First-principles data

Task: estimate the r2SCAN meta-GGA result for Rb₂KTeH (space group P4/mmm, no. 123) (+2% uniaxial strain along [100]).
Answer: energy relative to the unstrained cell 1.309 meV/atom and uniaxial stress, positive in tension 0.615 GPa

Q: What does SCAN give for NbRuRhCu (space group Pmmm, no. 47)?
A: The density of states within about 0.2 eV of the Fermi level is 0.874 states/eV per atom and the mean Fermi velocity is 2.879 10⁵ m/s.

Task: estimate the DFT (PBEsol) result for AlVO₄ (space group Cmcm, no. 63).
Answer: static dielectric constant 9.3

Task: estimate the HSE06 hybrid DFT result for BaLaNi2Bi2 (space group P-3m1).
Answer: bulk modulus 61 GPa

Task: estimate the PET-OMAD-S (machine-learned potential) result for Ag₂CuAsS₄ (space group I4̄, no. 82).
Answer: volume 20.3 Å³/atom

Q: What does GW (G₀W₀@PBEsol) give for 1T-TiTe₂ (space group P3̄m1, no. 164) (+0.5% uniaxial strain along [1-100])?
A: The calculated band gap is 0.00 eV.
As measured, unstrained TiTe2 (P-3m1) has a band gap of 0 eV (metallic, no gap).

Task: estimate the DFT (PBEsol) result for Ti4Co7Ni (space group P2/m) (at 10 GPa).
Answer: volume 11.3 Å³/atom

Task: estimate the PET-OMat-S (machine-learned potential) result for Zr2RhHg (space group P4/mmm) (remark: doubtful: the cell is unstable against strain in DFT).
Answer: elastic constant C44 46.18 GPa and Poisson's ratio (Hill average) 0.404